formula & symmetry & case & functional & remark & result & measured \\
\hline
3R-MoSe2 & R3m, no. 160 & conduction electrons & PBEsol on HSE06 bands with spin–orbit coupling & The mobility isn't shown to be converged with the carriers' mesh of wavevectors; The power factor isn't converged with the carriers' mesh of wavevectors & conductivity mass at 300 K (a) 0.67 m_e; conductivity mass at 300 K (c) 0.56 m_e & - \\
MnSn(PO4)2 & P21/m & - & r2SCAN+U & - & rms displacement along one axis at 298 K (Mn) 0.089 Å; rms displacement along one axis at 298 K (Sn) 0.072 Å; rms displacement along one axis at 298 K (P) 0.075 Å; rms displacement along one axis at 298 K (O) 0.095 Å & - \\
AgAlSe2 & P-4m2 & - & r2SCAN+rVV10 & - & volume 24.2 Å³ per atom & AgAlSe2 (I-42d): volume = 23.83 Å³/atom (diffraction) \\
ZnInGaTe2Se2 & P1, no. 1 & - & HSE06 with spin–orbit coupling & - & undoped carriers of each sign (900 K) 5e+14 per cm³ & - \\
Ba3PdAl10O20 & C2/m, no. 12 & - & DFT-r2SCAN & - & electron Frohlich coupling 19.3; hole Frohlich coupling 8.77; mean longitudinal polar phonon 54 meV & - \\
La2CF2 & P-3m1, no. 164 & - & DFT-HSE06 & - & electronic permittivity 6.10; refractive index 2.47; birefringence 0.585; reflectance below the gap 0.179; electronic polarisability 13.7 Å³ per formula unit & - \\
MnP2O6 & C2/c, no. 15 & - & r2SCAN+U & - & highest phonon frequency 1350 cm-1; highest longitudinal phonon frequency at gamma 1328 cm-1; mean phonon frequency 516 cm-1; Debye temperature of the mean phonon frequency 990 K; widest phonon gap 98 cm-1; zero point energy 96.0 meV/atom & - \\
Ba2V2O7 & P-1, no. 2 & - & DFT-r2SCAN & - & rms displacement at 298 K (O, a) 0.124 Å; rms displacement at 298 K (O, b) 0.123 Å; rms displacement at 298 K (O, c) 0.115 Å & - \\
Sr3BN3 & P4/mmm, no. 123 & conduction electrons & r2SCAN with spin–orbit coupling & The undoped crystal's own electrons and holes change the coefficient by 10 μV/K or more up to 10¹⁸ per cm³ at 900 K, and the second set's often at heavier doping and lower temperature too. Those values hang on the gap, and on giving electrons and holes the same relaxation time. r2SCAN usually makes a gap too narrow. HSE06 gives these bands a gap of 1.30 eV & Seebeck coefficient at 900 K (doping 1e+18 per cm³) -440 μV/K; Seebeck coefficient at 900 K (doping 1e+19 per cm³) -314 μV/K; Seebeck coefficient at 900 K (doping 1e+20 per cm³) -144 μV/K & - \\
CaMg2Bi2 & P-3m1, no. 164 & holes in the valence band & r2SCAN with spin–orbit coupling & The undoped crystal's own electrons and holes change the coefficient by 10 μV/K or more up to 10¹⁸ per cm³ at 600 K and up to 10¹⁹ at 900 K, and the second set's often at heavier doping and lower temperature too. Those values hang on the gap, and on giving electrons and holes the same relaxation time. r2SCAN usually makes a gap too narrow. HSE06 gives these bands a gap of 0.51 eV & Seebeck coefficient at 300 K (doping 1e+18 per cm³) 321 μV/K; Seebeck coefficient at 300 K (doping 1e+19 per cm³) 162 μV/K; Seebeck coefficient at 300 K (doping 1e+20 per cm³) 62 μV/K & - \\
TiIrGa & P-62m & - & PBEsol with spin–orbit coupling & - & plasma energy (a) 1.6 eV; plasma energy (c) 1.4 eV & - \\
Cs2Te & Pnma, no. 62 & holes in the valence band & HSE06 with spin–orbit coupling & - & Seebeck coefficient at 300 K (doping 1e+18 per cm³) 567 μV/K; Seebeck coefficient at 300 K (doping 1e+19 per cm³) 372 μV/K; Seebeck coefficient at 300 K (doping 1e+20 per cm³) 197 μV/K; Seebeck coefficient at 300 K (doping 1e+21 per cm³) 74 μV/K & - \\
Nb2CS MAX phase & P63/mmc, no. 194 & - & DFT-r2SCAN & - & resistivity at 300 K 46.0 μΩ cm & - \\
MgSc2Se4 spinel & - & - & DFT-r2SCAN & - & rms displacement along one axis at 0 K (Mg) 0.059 Å; rms displacement along one axis at 0 K (Sc) 0.049 Å; rms displacement along one axis at 0 K (Se) 0.043 Å & - \\
Sr2GaGeN & P21/m & at 300 K & DFT-r2SCAN & - & frequency below which heat is carried in 100 nm grains (50%) 66 cm-1; frequency below which heat is carried in 100 nm grains (90%) 120 cm-1 & - \\
tetragonal BiOCl & P4/nmm & at 300 K & r2SCAN+rVV10 & - & lattice thermal conductivity within one 100 nm grain (a) 4.3 W/(m K); lattice thermal conductivity within one 100 nm grain (b) 4.3 W/(m K); lattice thermal conductivity within one 100 nm grain (c) 0.91 W/(m K) & - \\
Sr3Ga3Ge2SbO14 & P321, no. 150 & at 300 K & DFT-r2SCAN & - & median free path (heat carriers) 11 nm; median speed (heat carriers) 2.5 km/s; median lifetime (heat carriers) 4.0 ps & - \\
Sn3(P2O7)2 & P21/c & - & DFT-r2SCAN & - & rms displacement along one axis at 298 K (Sn) 0.107 Å; rms displacement along one axis at 298 K (P) 0.096 Å; rms displacement along one axis at 298 K (O) 0.119 Å & - \\
tetragonal double perovskite Ba2YTaO6 & - & at 300 K & DFT-r2SCAN & - & cubic forces at classical thermal displacements percent of harmonic 13; four phonon percent of heat carrying phonons scattering 22; tunnelling percent of conductivity 21 & - \\
NaMg2V3O10 & P-1 & - & DFT-r2SCAN & - & highest polar longitudinal frequency 1033 cm-1 & - \\
Ba2SrSc2O6 & I4/mmm, no. 139 & at 600 K & DFT-r2SCAN & - & lattice thermal conductivity 2.2 W/(m K); isotopically pure lattice thermal conductivity 2.2 W/(m K); lattice thermal conductivity in 100 nm grains 1.9 W/(m K); lattice thermal diffusivity 0.89 mm²/s; isochoric heat capacity 2.47 MJ/(m³ K); heat capacity weighted anharmonic linewidth percent of frequency 5.8 & - \\
α-WO3 & P4/nmm, no. 129 & - & DFT-r2SCAN & - & bulk modulus 149 GPa & WO3 (P21/c): bulk modulus = 27 GPa \\
alpha-AlF3 & R-3c & - & DFT-r2SCAN & without LO-TO splitting & top optical phonon 700 cm⁻¹ & - \\
La3NiAlS7 & P63, no. 173 & at 300 K & DFT-r2SCAN & - & median free path (heat carriers) 48 nm; median speed (heat carriers) 2.5 km/s; median lifetime (heat carriers) 15 ps & - \\